Calculated properties

Q: What does PET-MAD-S 1.6 (machine-learned potential) give for gallium monosulfide (Pnnm, orthorhombic)?
A: The formation energy is -0.73 eV/atom.
When GaS (P63/mmc) is measured, the formation enthalpy is -196 kJ/mol.

Task: estimate the HISS result for Be2Zn3SSe4 (I-4m2, tetragonal).
Answer: mean electron effective mass 0.22 m_e

Task: estimate the LDA result for a (0001) slab of TiZn6 (R-3m, rhombohedral) (6.9 Å film) (remark: doubtful: it includes the strain energy of another functional's geometry).
Answer: surface energy 1.65 J/m2

Q: What does PET-MAD-S 1.6 (machine-learned potential) give for Zr substituting for Ru in hcp Ru (P63/mmc) (1 in 36)?
A: The substitution energy is -0.53 eV.

Task: estimate the r2SCAN result for Rb2Li4Br5Cl (C2, monoclinic).
Answer: mean electron effective mass 0.38 m_e

Task: estimate the PET-MAD-S 1.6 (machine-learned potential) result for the point defect Hg_Al (11-fold site) in Ba7Al13 (P-3m1, trigonal) (1 in 26).
Answer: substitution energy -0.20 eV

Q: What does HSE06 give for the point defect V_Sr[0] in Sr2AuZn4Sn3 (P-4m2, tetragonal) (30-atom cell, from the pure elements) (remark: doubtful: it includes the strain energy of another functional's geometry)?
A: The formation energy is 2.98 eV.

Q: What does MACE-MPA-0 (machine-learned potential) give for a (110) slab of Ba2CaFeO6 (Fm-3m, cubic) (8.7 Å film)?
A: The surface energy is 1.20 J/m2.

Task: estimate the r2SCAN+D4 result for the (100) surface of Ca2B2SiO7 (P-421m) (10.6 Å film).
Answer: ionization energy 6.26 eV

Q: What does r2SCAN give for the point defect Au_Pb (site 1 of 2) in MgPb4S5 (C2/m, monoclinic) (1 in 12) (remark: doubtful)?
A: The substitution energy is 2.07 eV.

Task: estimate the r2SCAN result for Sc5As4S (Immm, orthorhombic).
Answer: formation energy -1.74 eV/atom

Q: What does r2SCAN-L give for a neutral Mo-on-Rh antisite in Zr2MoRh (Fm-3m) (32-atom cell) (remark: doubtful)?
A: The density of states within about 0.4 eV of the Fermi level is 0.897 states/eV per atom.

Q: What does HSE06 give for the (100) surface of BaZnOS (Pca21) (12.5 Å film)?
A: The theoretical band gap is 3.15 eV.
Experimentally, bulk BaZnOS (orthorhombic) has a band gap of 3.9 eV.

Q: What does PBEsol give for La2FeO4 (I4/mmm, tetragonal)?
A: The density of states within about 0.4 eV of the Fermi level is 0.338 states/eV per atom, the spin polarisation near the Fermi level is -51.65 % and the largest spin moment on one atom is 2.474 μB.

Task: estimate the HISS result for a (100) slab of PtNi3Al4 (I4/mmm, tetragonal) (10.3 Å film).
Answer: density of states within about 0.2 eV of the Fermi level 0.366 states/eV per atom

Q: What does PET-OMat-S (machine-learned potential) give for the point defect Fe_Ni in VRuNiGa (I-4m2, tetragonal) (1 in 8)?
A: The substitution energy is 0.23 eV.

Task: estimate the v2-sregTM result for CuGa5 (I4/mcm, tetragonal).
Answer: density of states within about 0.4 eV of the Fermi level 0.311 states/eV per atom

Q: What does MS-PBEl give for the point defect Te_P in BaAlP2O8 (P-3m1, trigonal) (25% Te)?
A: The density of states within about 0.4 eV of the Fermi level is 0.383 states/eV per atom.

Q: What does r2SCAN+D3(BJ) give for Br substituting for S (site 5 of 8) in TaNb2WS8 (R3m) (1 in 24)?
A: The substitution energy is -0.09 eV.

Q: What does GAM give for the (001) surface of Fe2Al (I41/amd) (22.3 Å film)?
A: The net magnetic moment is 1.62 μB/atom.

Q: What does PBEsol give for NaAlSe2 (I4/mcm, tetragonal)?
A: The volume is 22.3 Å³/atom.
In experiments on NaAlSe2 (C2/c), the volume is 24.88 Å³/atom (diffraction).

Task: estimate the mBEEF result for copper(II) hexafluorozirconate (C2/m, monoclinic) (remark: doubtful).
Answer: mean electron effective mass 1.65 m_e

Q: What does PBEsol give for the point defect Pb_Mg in MgLa2InN (P4/mmm, tetragonal) (1 in 6)?
A: The substitution energy is 0.32 eV.

Task: estimate the r2SCAN result for the point defect V_Pt[0] in ScHf2Pt2 (P4/mbm, tetragonal) (30-atom cell).
Answer: mean outward shift of the defect site's first shell of neighbours -0.062 Å and largest shift of a host atom 0.176 Å